Computed values

Formula & Space group & Case & Functional & Remark & Result & experiment \\
\hline
SrCuBi & P63/mmc, hexagonal & cobalt at the copper position, sublattice concentration 1/8 & r2SCAN & doubtful: the run may have ended in a false, metastable or unconverged electronic or spin state & ΔE_sub 1.27 eV & - \\
LaRuGe3 & I4mm, tetragonal & neutral vacant germanium site (6-fold site), 25-atom supercell & HSE06 & - & electronic density of states near the Fermi level (within about 0.4 eV) 0.365 states/eV per atom & - \\
ZrFe2 & I41/amd, tetragonal & titanium at the zirconium position, doped at 1 in 8, biaxially strained by -1.5% in the (001) plane & PBEsol & doubtful & electronic density of states near the Fermi level (within about 0.4 eV) 1.011 states/eV per atom; near-E_F spin polarization -17.08 %; total spin moment per cell 22.8 μB; largest local spin magnetic moment μ_spin 1.698 μB & - \\
RuRhAl2 & Fm-3m, cubic & - & r2SCAN & - & electronic density of states near the Fermi level (within about 0.2 eV) 0.260 states/eV per atom; ⟨v_F⟩ 8.925 10⁵ m/s & - \\
Sc2Pt4AlSi3 & P-4m2 & neutral Sc-on-Pt antisite (site 3 of 3), 40-atom cell & r2SCAN & - & electronic density of states near the Fermi level (within about 0.4 eV) 0.468 states/eV per atom & - \\
Rb2K2Mg4Bi3Sb & I4mm, tetragonal & - & r2SCAN & - & mean atomic volume 34.4 Å3/atom & - \\
ordered Ca2NBr0.5I0.5(11-20) slab & R-3m, rhombohedral & film thickness 5.6 Å & PBEsol & - & ionization potential 3.07 eV & - \\
Sc4Sb3Te & Cmmm, orthorhombic & neutral vacant antimony site (site 1 of 2), 32-atom supercell & PBEsol & - & electronic density of states near the Fermi level (within about 0.4 eV) 0.425 states/eV per atom & - \\
CaPd2GaGe & P4/nmm, tetragonal & - & r2SCAN & - & electronic density of states near the Fermi level (within about 0.4 eV) 0.501 states/eV per atom & - \\
CdGaNO & Pca21 & (110) surface, 8.9 Å film & SOGGA & doubtful: it includes the strain energy of another functional's geometry & surface energy γ 1.51 J m-2 & - \\
SrAl2Te4(100) slab & P4/nbm, tetragonal & film thickness 12.3 Å & BLYP & doubtful: it includes the strain energy of another functional's geometry & surface energy γ 0.01 J m-2 & - \\
Sr4HgSn2 & R-3m, rhombohedral & bismuth at the tin position, sublattice concentration 1/8 & HSE06 & doubtful & total spin moment per cell 1 μB & - \\
CaYPd4Al2(11-20) slab & P-6m2, hexagonal & film thickness 10.8 Å & HSE12s & - & electronic density of states near the Fermi level (within about 0.2 eV) 0.459 states/eV per atom & - \\
scheelite-type calcium molybdate & - & lutetium at the calcium position, doped with 12.5% lutetium & WC & doubtful: the moment doesn't fit the electron count, so bands are partly filled on this k-mesh & total spin moment per cell 0.865 μB; largest local spin magnetic moment μ_spin 0.250 μB & - \\
scheelite scandium vanadate & - & platinum at the vanadium position, sublattice concentration 1/4 & PBEsol & - & calculated widest DOS gap near the Fermi level E_F 1.082 eV; calculated E_LUMO − E_HOMO 0.000 eV & undoped ScVO4 (I41/amd): optical gap = 3.49 eV (77 K, lowest band of the luminescence excitation spectrum) \\
Fe2NiTe2 & Ibam, orthorhombic & nanosheet, 1-layer slab & BEEF-vdW & - & net magnetic moment μ 1.19 μ_B/atom & - \\
YScInN3(010) slab & Pmmn, orthorhombic & film thickness 9.4 Å & HISS & - & CBM depth below vacuum 1.71 eV & - \\
Ta2MoRh9 & P4/mmm, tetragonal & neutral vacant rhodium site (site 2 of 4), 48-atom supercell & PBEsol & - & electronic density of states near the Fermi level (within about 0.4 eV) 0.649 states/eV per atom & - \\
CsRbSrSe2O8 & R3m, rhombohedral & - & mBEEF & doubtful: it includes the strain energy of another functional's geometry & energy relative to the composition-weighted average of Rb2SrSe2O8 and Cs2SrSe2O8 in their R-3m forms 3.518 meV/atom & - \\
SrNi2Si(100) slab & Pmmn, orthorhombic & film thickness 6.0 Å & PBEsol & - & work function φ 3.47 eV & - \\
Sc5Ni4Zn & P4/mmm & (110) surface, 6.7 Å film & PBEsol & - & surface energy γ 1.49 J m-2 & - \\
NbMo3S4Se4 & Cm, monoclinic & nanosheet, 1-layer slab & rVV10 & - & work function φ 5.68 eV & - \\
GdNbO4 (gadolinium niobate) & C2/c, monoclinic & (110) facet, film thickness 14.4 Å & HSE06 & - & calculated bandgap 4.99 eV & bulk GdNbO4 (monoclinic fergusonite, C2/c): band gap = 4.93 eV (powder, UV-vis diffuse reflectance) \\
MgAl2TiO6 & R3 & S substituting for O (site 1 of 2), 1 in 24 & r2SCAN & doubtful: the cell isn't fully relaxed & calculated widest DOS gap near the Fermi level E_F 2.780 eV; calculated E_LUMO − E_HOMO 2.780 eV & - \\